Calculated properties

crystal; symmetry; system; functional; remark; result; lab value
AlOCl; Pmmn; -; DFT (PBE); -; average volume per atom 17.2 Å³/atom; volume = 16.71 Å³/atom (diffraction)
Fe2(SeO3)3; P6_3/m; -; PET-OMATPES (a learned potential that was trained on r2SCAN), at its own relaxed structure and not DFT's; -; average volume per atom 14.1 Å³/atom; volume = 14.04 Å³/atom (293 K, diffraction)
antifluorite Na2S; Fm-3m; -; HSE06+D3; -; "elastic constant C33 62.8 GPa; elastic constant C44 21.1 GPa; elastic constant C66 21.1 GPa"; C44 = 21.3 GPa (antifluorite)
europium iron garnet (Eu3Fe5O12); -; -; PBE+U; -; "spin contribution to the Eu magnetic moment 6.02 μB; spin contribution to the Fe magnetic moment 3.84 μB"; -
hexagonal NbSi2; -; -; BLYP; -; net magnetic moment μ 0.00 μB per atom; -
dolomite CaMg(CO3)2; -; -; PET-OMat, Reuss's bound at 300 K, on a structure that the potential relaxed and DFT didn't; -; K0 82 GPa; bulk modulus = 94.9 GPa (dolomite, single crystal, 298 K, adiabatic)
Zr2InC MAX phase; P6_3/mmc; -; PBEsol, at 300 K with vibrations, on the crystal relaxed again in that; -; average volume per atom 18.1 Å³/atom; -
Ag2MoO4; Fd-3m; on the r2SCAN structure; DD-RSH-CAM with spin-orbit coupling; -; calculated lowest direct bandgap 4.62 eV; optical gap = 3.38 eV (the highest of five samples, the lowest being 3.30 eV, at an unstated temperature, by diffuse reflectance, on a powder)
barite (BaSO4); -; -; B3LYP; -; high-frequency relative permittivity 2.58; -
Heusler Ni2NbAl; -; -; DFT (PBE); -; cell parameter a 5.994 Å; a = 5.976 Å (experimental value quoted from da Rocha et al.)
cubic Laves phase HoPt2; -; -; r2SCANh; -; cell parameter a 7.593 Å; a = 7.591 Å (powder X-ray diffraction)
MgNi3C; Pm-3m; -; BEEF-vdW; -; net magnetic moment μ 0.00 μB per atom; -
CsGeB3O7; Pna2_1; -; PBE0; -; calculated lowest direct bandgap 7.40 eV; band gap = 5.76 eV
hexagonal perovskite Ba5Ta4O15; -; -; rev-vdW-DF2; -; calculated lowest direct bandgap 3.09 eV; -
211 MAX phase Nb2AlC; -; -; B3LYP; without LO-TO splitting; highest optical phonon frequency at Γ 626 cm⁻¹; -
geikielite (MgTiO3); -; -; DFT (PBEsol); of the electrons alone, at long wavelengths; "index of refraction (n) 2.18; optical anisotropy Δn 0.293"; refractive index = 2.19 (geikielite (hexagonal), mean index)